Calculated properties

crystal	symmetry	theory	calculated electronic band gap [eV]	expt.
Sr2AgSn	C2	r2SCAN	0.0	-
NaYS2	R-3m	GW (G₀W₀@r²SCAN)	3.9	NaYS2 (R-3m): optical gap 4.01 eV (at room temperature, from photoluminescence excitation spectra, on an Eu-doped single crystal)